With r2SCAN+rVV10, we obtain for substitutional germanium on the tin site (GeSn) in Sr2SnO4 (space group P42/ncm) (1 in 4) (remark: doubtful) a calculated width of the largest electronic gap close to EF of 3.610 eV and a calculated gap between the highest occupied and lowest unoccupied levels of 3.610 eV. In the lab, undoped Sr2SnO4 (Cmce) shows an optical gap of 4.6 eV (roughly, at an unstated temperature, by optical absorption).

Calculations on substitutional selenium on the tellurium site (SeTe) in a sheet of GeTe (25% Se) with HSE yield a calculated width of the largest electronic gap close to EF of 2.453 eV and a calculated gap between the highest occupied and lowest unoccupied levels of 2.453 eV.

With GGA-PBEsol, we obtain for substitutional lithium on the zinc site (LiZn) (site 2 of 2) in MgZn2O3 (space group P21/m) (1 in 8) (remark: doubtful: the moment doesn't fit the electron count, so bands are partly filled on this k-mesh) a calculated width of the largest electronic gap close to EF of 2.184 eV and a calculated gap between the highest occupied and lowest unoccupied levels of 0.000 eV. Experiment gives MgZn2O3 (alloy, P63mc) a band gap of 3.99 eV (film, optical transmission).

With LDA, we obtain for a neutral gallium antisite on the selenium site (GaSe) (site 2 of 4) in In3GaSe2S2 (space group P3m1) (48-atom cell) a calculated width of the largest electronic gap close to EF of 0.306 eV and a calculated gap between the highest occupied and lowest unoccupied levels of 0.000 eV.

Calculations on Ga5Al3P2As6 (space group Pm) with r2SCAN0 yield a calculated width of the largest electronic gap close to EF of 2.814 eV and a calculated gap between the highest occupied and lowest unoccupied levels of 2.814 eV.

Calculations on substitutional nitrogen on the oxygen site (NO) (next to 2 Ni and 1 Te) in NiTeO4 (space group P21/c) (1 in 24) with PBE0-1/3 yield a calculated width of the largest electronic gap close to EF of 4.208 eV, a calculated gap between the highest occupied and lowest unoccupied levels of 4.208 eV, a total spin moment ms of the cell of 1 μ_B and a largest on-site spin moment of 1.789 μ_B.

With revPBE0, we obtain for Ag substituting for Ge in ilmenite-type ZnGeO3 (space group R-3) (1 in 8) (remark: doubtful: the run may have ended in a false, metastable or unconverged electronic or spin state) a calculated width of the largest electronic gap close to EF of 1.546 eV and a calculated gap between the highest occupied and lowest unoccupied levels of 0.000 eV.

Calculations on substitutional tungsten on the indium site (WIn) in chalcopyrite AgInS2 (1 in 8) with HSE (remark: doubtful: the moment doesn't fit the electron count, so bands are partly filled on this k-mesh) yield a calculated width of the largest electronic gap close to EF of 0.832 eV, a calculated gap between the highest occupied and lowest unoccupied levels of 0.000 eV, a total spin moment ms of the cell of 1.25 μ_B and a largest on-site spin moment of 0.873 μ_B. When undoped AgInS2 (I-42d) is measured, the band gap is 1.87 eV (300 K).